Computed values

r2SCAN gives rhombohedral BaTiO3 [R3m] a mean lattice thermal conductivity at 300 K of 6.916 W/(m K), a lattice thermal conductivity across the c axis at 300 K of 7.135 W/(m K), a lattice thermal conductivity along the c axis at 300 K of 6.479 W/(m K) and a mean lattice thermal conductivity at 300 K with a single isotope of each element of 6.946 W/(m K). Experimentally, BaTiO3 (P4mm) has a thermal conductivity of 6 W/(m K) (300 K), a thermal conductivity of 5.5 W/(m K) (in the basal plane, 300 K, steady state) and a thermal conductivity of 2.6 W/(m K) (single crystal, along c, 295 K, frequency-domain thermoreflectance).
HSE06 gives Ga5P3AsSb [R3m] a computed smallest direct gap of 0.605 eV and a hole mass (harmonic mean over directions) of 0.202 m_e.
LDA gives K2HfTeO6 [Fm-3m] (-2.4% uniaxial strain along [001]) a computed band gap of 2.5 eV.
r2SCAN predicts that CaMgPb [Pnma] (remark: without LO-TO splitting) has a highest zone-center phonon of 242 cm-1.
optB86b-vdW gives Fr2AsOCl4F [I4mm] (remark: doubtful: it includes the strain energy of another functional's geometry) an energy of mixing from Fr2AsOF5 and Fr2AsOCl5 in the I4mm structure of 9.717 meV/atom.
vdW-DF2 gives K2MgGeSeS3 [Cm] a volume of 27 Å³/atom.
r2SCAN gives Ga7P3Bi3Sb [R3m] a volume of 26 Å³/atom.
AM05 gives SrLi2GeS2Se2 [C2] a formation energy of -1.2 eV/atom.